Calculated properties

| compound | symmetry | system | functional | volume [A^3/atom] | expt. |
|---|---|---|---|---|---|
| As1 Cl1 Te1 | P3m1 | - | MACE-MPA-0+D3(BJ) (machine-learned potential) | 28.5 | - |
| Pd1 Ru3 Zr8 | P4/mmm | - | PBEsol | 18.7 | - |
| ilmenite ZnSnO3 | - | -2% axial strain in the [0001] direction | PBEsol | 11.3 | - |
| Te1 Zn1 | P6_3/mmc | at a pressure of 4 GPa | TM | 25.8 | Te1 Zn1 (F-43m) at ambient pressure: volume 28.08 Å³/atom (diffraction) |